DFT results

With DFT (r2SCAN), we obtain for Sc3AuGa2 in P4/mmm a mean atomic volume of 19.0 A^3/atom.
With r²SCAN+rVV10, we obtain for Tl3La2USe6 in C2/m a mean atomic volume of 31.2 A^3/atom.
Calculations on KCe2Se3 in P6_3/mmc with r²SCAN+rVV10 yield a mean atomic volume of 29.7 A^3/atom.
Calculations on C12H9ClN4Pt in C2/c with r²SCAN+rVV10 yield a mean atomic volume of 10.6 A^3/atom.
With r²SCAN+rVV10, we obtain for Tl3RhO3 in P2_1/m a mean atomic volume of 17.7 A^3/atom.
Calculations on Bi2WO6 in Cmc2_1 with DFT (r2SCAN) yield a mean atomic volume of 13.7 A^3/atom. Experimentally, Bi2WO6 (Pca21) has a volume of 13.53 Å³/atom (296 K, diffraction).
With DFT (r2SCAN), we obtain for CsPuO4 in P21/c a mean atomic volume of 18.5 A^3/atom.
With DFT (r2SCAN), we obtain for Ni2InTe in Pbcm a mean atomic volume of 17.4 A^3/atom.
With r²SCAN+U, we obtain for Tl2VF6 in C2/m a mean atomic volume of 15.9 A^3/atom.
Calculations on Ti5Rh4Zn in P4/mmm with DFT (r2SCAN) yield a mean atomic volume of 14.8 A^3/atom.
With r²SCAN+U, we obtain for Cu2TaF8 in P-3m1 a mean atomic volume of 13.2 A^3/atom.
Calculations on CaIrPdGe2 in I-4m2 with DFT (r2SCAN) yield a mean atomic volume of 18.3 A^3/atom.